DFT results

K2NiF4-type Ca2SiO4 (space group I4/mmm)
functional: PBEsol
volume per atom: 10.6 Å³/atom
observed: Ca2SiO4 (P21/c): volume 12.37 Å³/atom (diffraction)

PdCu2Sn4 (space group C2/m)
functional: PBEsol
volume per atom: 19.6 Å³/atom

ZrNiAs (space group Cmcm)
functional: r2SCAN+D3(BJ)
volume per atom: 16.6 Å³/atom

Pt3ZnPbSb (space group P21/m)
functional: PBEsol
volume per atom: 19.3 Å³/atom